DFT results

Q: What does hybrid DFT (HSE06) give for monoclinic Ba3LaAlGeO8 (space group P2_1, monoclinic)?
A: The calculated VBM–CBM gap is 5.67 eV.

Task: estimate the DFT (r2SCAN) result for tetragonal magnesium platinum hydride Mg3Pt2H2 (space group I4/mmm, tetragonal).
Answer: calculated VBM–CBM gap 0.00 eV

Task: estimate the DD-r2SCANH with spin-orbit coupling result for tetragonal platinum indium tantalum oxide PtInTaO6 (space group P4_2nm, tetragonal).
Answer: calculated VBM–CBM gap 3.19 eV

Task: estimate the DFT (r2SCAN) result for hexagonal titanium aluminum boride Ti4Al7B24 (space group P6mm, hexagonal).
Answer: calculated VBM–CBM gap 0.00 eV

Task: estimate the r2SCAN+U result for orthorhombic strontium vanadium oxide SrV2O5 (space group Pmmn, orthorhombic).
Answer: calculated VBM–CBM gap 1.69 eV

Task: estimate the DFT (r2SCAN) result for monoclinic copper magnesium sulfide Cu2MgS3 (space group Cc, monoclinic).
Answer: calculated VBM–CBM gap 0.00 eV

Q: What does r2SCAN+U give for monoclinic cesium potassium nickel oxide Cs4KNiO4 (space group P2_1/c, monoclinic)?
A: The calculated VBM–CBM gap is 1.17 eV.

Q: What does G0W0 with spin-orbit coupling give for tetragonal lithium aluminum diselenide (space group I-42d, tetragonal)?
A: The calculated VBM–CBM gap is 4.78 eV.
Measurements on LiAlSe2 (Pna21) find a band gap of 3.6 eV (powder, optical band gap).

Task: estimate the GW (G0W0 from HSE06) result for orthorhombic indium gallium nitride InGa2N3 (space group Imm2, orthorhombic) (start: HSE06).
Answer: calculated VBM–CBM gap 2.34 eV

Q: What does hybrid DFT (HSE06) give for orthorhombic platinum titanium oxide PtTiO4 (space group Pnma, orthorhombic)?
A: The calculated VBM–CBM gap is 2.88 eV.

Task: estimate the hybrid DFT (HSE06) result for triclinic samarium iridium oxide Sm7Ir3O18 (space group P-1, triclinic) (remark: 4f levels left out).
Answer: calculated VBM–CBM gap 0.25 eV

Task: estimate the hybrid DFT (HSE06) result for Ruddlesden–Popper BaLa2In2O7.
Answer: calculated VBM–CBM gap 4.10 eV